Calculated properties

Si6Ge5Sn in P3m1, neutral Si vacancy (site 2 of 6), 36-atom cell by mBJ (remark: doubtful) → net spin moment of the cell 0.002 μB
KMgBi in P4/nmm, (100) surface, 12.2 Å film by DFT-r2SCAN → ionization energy 3.7 eV
HfTaPtSe6, As replacing Se (next to 1 Hf and 2 Ta) in a sheet, 1-in-18 replacement by DFT-PBE → work function 4.8 eV
HfTe2 in P-3m1, two-dimensional crystal, 3-layer-thick film by DFT (LDA) → cleavage energy 0.4 J/m2
WV3O8 in Pmmm by DFT-PBEsol → net moment 0.3 μB/atom
In2AlAsSb2 in Imm2, Se replacing Sb (next to 4 In), 10% Se-doped, -4.5% (001) epitaxial strain ({001} in tetragonal indexing) by PBE+D3 → computed gap between filled and empty levels 0.000 eV
SnSSe in C2/m, two-dimensional crystal, 2-layer-thick film by PBE0@PBE → computed smallest direct gap 2.436 eV
Mg17Tl6Al6 in C2, neutral Tl vacancy (next to 1 Al, 9 Mg and 2 Tl), 29-atom cell, from the pure elements by DFT (LDA) → defect formation energy 0.4 eV
Cd4Zn2TeS5 in C2 by PET-MAD-S 1.6+D3(BJ) (machine-learned potential) → transverse speed of sound in a polycrystal 1.976 km/s, elastic Debye temperature 228.7 K
TaNbO5 in Pmn2_1, P replacing O (next to 2 Nb and 1 Ta), 1-in-20 replacement by DFT-PBE → lattice constant a 3.864 Å, lattice constant b 3.886 Å, lattice constant c 14.59 Å, mean distance from the doped site to its 3 nearest neighbours 2.584 Å, change in volume per atom 9.989 %
Mg2Zn5O7 in R3m, neutral missing Zn atom (site 3 of 5), 42 atoms per supercell by PBE+D3 → net spin moment of the cell 1.978 μB, largest spin moment on one atom 0.355 μB
KMnBi in P4/nmm, neutral antisite Bi on the Mn sublattice, 24 atoms per supercell by optB88-vdW → computed gap between filled and empty levels 0.000 eV
MgZnO2 (11-20) in P3m1, film 9.8 angstroms in thickness by HSE06@PBE → computed smallest direct gap 3.871 eV; vs experimental value: MgZnO2 (alloy, P63mc): band gap = 4.5 eV (film)
FeB-type TiSi in Pnma, (100) surface, 6.5 Å film by DFT-PBE → surface energy 2.3 J/m2
Hf3ZrGe2Si6 in C2 by PET-OMat-S (machine-learned potential) → volume 17 Å³/atom
ScAlO3 in R3c by DFT-PBE (remark: without LO-TO splitting) → top optical phonon 678 cm-1
MgO in Fm-3m, Cl replacing O, 1-in-27 replacement by DFT-PBE (remark: doubtful) → substitution energy 7.0 eV
Hf2ZrTiN4 in P2/m, neutral missing Ti atom, 32 atoms per supercell by DFT-r2SCAN → density of states within about 0.4 eV of the Fermi level 0.286 states/eV per atom
GeSiO4 in Pc, neutral Si-on-Ge antisite, 24-atom cell, from the pure elements by DFT-PBE → defect formation energy -3.6 eV
NiAs-type BaO, neutral missing O atom, 36-atom cell, Ba-rich growth conditions by DFT-PBEsol (remark: doubtful: it includes the strain energy of another functional's geometry) → defect formation energy 0.6 eV
ZnSiN2 (11-20) in R3m, film 6.1 angstroms in thickness by PBE+D3(BJ) → electron affinity 4.1 eV
CdZrCSe (11-20) in P3m1, film 4.0 angstroms in thickness by DFT (LDA) → computed band gap 1.2 eV
manganosite (MnO), (0 0 1) surface, film 8.9 angstroms in thickness by DFT (LDA) (remark: not the ground state) → work function 2.9 eV
MgZn2O3 in P3m1, neutral interstitial O, 36-atom supercell, referenced to the pure elements by DFT-PBE (remark: doubtful: it includes the strain energy of another functional's geometry) → defect formation energy 1.8 eV
Hf5Se6Te4 in P3m1 by PBE+D3(BJ) → density of states within about 0.4 eV of the Fermi level 0.216 states/eV per atom, shear modulus (Hill average) 24.15 GPa, Young's modulus (Hill average) 58.21 GPa, elastic constant C11 92.54 GPa, elastic constant C12 16.77 GPa, elastic constant C13 11.57 GPa
PbSnBr4 in C2/m, two-dimensional crystal, 2-layer-thick film by DFT (LDA) → ionization energy 6.7 eV
TaSnS2Se2 in Pm, neutral antisite S on the Se sublattice (next to 2 Sn and 1 Ta), 24-atom supercell, referenced to the pure elements by r2SCAN+SOC (remark: doubtful: it includes the strain energy of another functional's geometry) → defect formation energy -0.3 eV
Ca3Ga8 in Immm, Zn replacing Ga (site 2 of 4), doped with 6.25% zinc by DFT-r2SCAN → lattice constant a 4.282 Å, lattice constant b 4.250 Å, lattice constant c 25.62 Å, mean distance from the doped site to its 3 nearest neighbours 2.446 Å, change in volume per atom -0.198 %
Y2Sc3AlN6 in Cm by TPSS (remark: doubtful: it includes the strain energy of another functional's geometry) → energy of formation -1.7 eV/atom
SnSi5Ge6 in Pm, neutral antisite Ge on the Si sublattice (site 4 of 5), 24 atoms per supercell by HSE06@PBE → computed widest gap near the Fermi level 0.727 eV, computed gap between filled and empty levels 0.727 eV
GeSiN2O (0 1 0) in Cc, film 5.6 angstroms in thickness by PBE0@PBE → electron affinity 3.4 eV
PtBi2 in I4/mmm, (100) surface, 5.1 Å film by DFT-PBEsol → surface energy 0.8 J/m2